First-principles data

HSE06 gives tetragonal O4 Pa1 Pr1 (I4_1/amd, no. 141) (remark: without spin-orbit coupling) a least vertical distance from the electrons' band to the next, near its edge, in HSE06, up to 5 eV of 0.19 eV. r²SCAN+rVV10 gives monoclinic Ag1 Au1 Se3 Te1 (P2_1/m, no. 11) a formation energy of -0.07 eV per atom. r²SCAN+rVV10 predicts that tetragonal Ba1 La2 O5 Pt1 (P4/mbm, no. 127) has a net magnetic moment of 0.00 μB per atom. r²SCAN predicts that Cu2BeSnS4 (I-42m) has a shear modulus of 37 GPa and a Young's modulus of 97 GPa. HSE06 gives monoclinic Ag1 In3 P2 Te2 (Cm, no. 8) a calculated band gap of 0.12 eV. HSE06 with spin-orbit coupling where it matters, averaged at 300 K, over all directions predicts that rhombohedral Ga1 Ge1 Se1 (R-3m, no. 166) has a mean hole mass in HSE06 of 0.28 mₑ. r²SCAN+rVV10 gives monoclinic In15 S8 Se16 V1 (Cm, no. 8) a formation energy of -0.62 eV per atom. r²SCAN predicts that orthorhombic Ce2 Ga3 Sn3 (Pmmm, no. 47) has a volume of 23.5 Å³ per atom. G₀W₀@r²SCAN (with r²SCAN's spin-orbit coupling added) predicts that monoclinic Bi2 O11 Te4 (P2_1/c, no. 14) has a calculated least direct gap by G0W0 with spin-orbit coupling of 4.22 eV and a calculated excess of the least direct gap over the band gap by G0W0 with spin-orbit coupling of 0.00 eV. r²SCAN+rVV10 gives monoclinic Cu2 Hf1 Te3 (C2/m, no. 12) a volume of 24.5 Å³ per atom. As measured, Cu2 Hf1 Te3 (C2/m) has a volume of 24.42 Å³/atom (diffraction). r²SCAN+rVV10 gives the (21-31) surface of rhombohedral Be17 Zr2 (R-3m, no. 166) a surface energy of 2.97 J/m². r²SCAN gives MgHg3S4 (I-42m) a volume of 25.1 Å³ per atom.